DFT results

MS2 predicts that cotunnite-type CaH2 in Pnma has a formation energy of -0.69 eV per atom. Experiment gives it a formation enthalpy of -186 kJ/mol, or -0.643 eV/atom (orthorhombic). DFT-PBEsol predicts that Cs2AgSbCl6 double perovskite has a formation energy of -1.34 eV per atom. r²SCAN0 predicts that C15 MgCu2 has a formation energy of -0.12 eV per atom. Experiment gives MgCu2 (Fd-3m) a formation enthalpy of -35.1 kJ/mol (cubic, 298 K). PBE0 predicts that B2 YAu in Pm-3m has a formation energy of -0.86 eV per atom. HSEsol predicts that tetragonal ordered In0.5Al0.5P in I-42d has a formation energy of -0.52 eV per atom. HSE06, corrected for spin-orbit coupling predicts that Ba3ThSe7 in Imm2 has a formation energy of -1.85 eV per atom. DFT-PBE predicts that cubic barium cobalt tungsten oxide (Ba2CoWO6) in Fm-3m has a formation energy of -2.30 eV per atom. PET-OMATPES (a learned potential that was trained on r²SCAN), at its own relaxed structure and not DFT's gives rock salt RbI a formation energy of -1.78 eV per atom. Experimentally, it has a formation enthalpy of -328 kJ/mol (298 K). r²SCAN+D4 gives Ni2ZrSn in Fm-3m a formation energy of -0.51 eV per atom. rVV10 gives rock salt LaTe in Fm-3m a formation energy of -1.54 eV per atom. Measurements on it find a formation enthalpy of -279.2 kJ/mol (298 K, Knudsen effusion mass spectrometry). RPA predicts that scheelite-type PbWO4 in I4_1/a (on the r2SCAN structure) has a formation energy of -2.00 eV per atom. When it is measured, the formation enthalpy is -268.1 kcal/mol (stolzite). BEEF-vdW predicts that cubic Laves phase YAl2 has a formation energy of -0.55 eV per atom. When it is measured, the formation enthalpy is -151 kJ/mol (298 K). optB86b-vdW gives monoclinic potassium lutetium tungsten oxide (KLuW2O8) in C2/c a formation energy of -2.71 eV per atom. MS2 predicts that hexagonal lanthanum germanide (La5Ge3) in P6_3/mcm has a formation energy of -0.72 eV per atom. HSEsol gives L12 NbRh3 a formation energy of -0.72 eV per atom. RPBE gives rhombohedral Li-Al compound Li3Al2 in R-3m a formation energy of -0.18 eV per atom. revPBE+D3 gives wulfenite (PbMoO4) in I41/a (remark: D3 may have made this false) a formation energy of -1.78 eV per atom. In the lab, it shows a formation enthalpy of -1051.9 kJ/mol (wulfenite, 298.15 K). rev-vdW-DF2 predicts that hexagonal nickel molybdenum oxide (Ni2Mo3O8) in P6_3mc has a formation energy of -1.67 eV per atom. BLYP predicts that filled skutterudite PrFe4P12 has a formation energy of -0.43 eV per atom. PBE+U predicts that alpha-NaVO3 has a formation energy of -2.41 eV per atom. In experiments on NaVO3 (C2/c), the formation enthalpy is -1191.6 kJ/mol (monoclinic, 298 K). DFT-PBE gives orthorhombic chromium boride (Cr3B4) in Immm a formation energy of -0.46 eV per atom. As measured, it has a formation enthalpy of -281.2 kJ/mol, or -0.4163 eV/atom (orthorhombic, 298 K). revTPSS predicts that xenotime TbPO4 has a formation energy of -3.06 eV per atom. As measured, TbPO4 (I41/amd) has a formation enthalpy of -3.401 eV/atom (powder, 298.15 K, oxide-melt solution calorimetry). MS2 predicts that ilmenite-type MnTiO3 has a formation energy of -2.60 eV per atom. As measured, it has a formation enthalpy of -1358 kJ/mol, or -2.815 eV/atom (trigonal, 298 K). SCAN predicts that hexagonal La-Cu compound LaCu2 in P6/mmm has a formation energy of -0.23 eV per atom.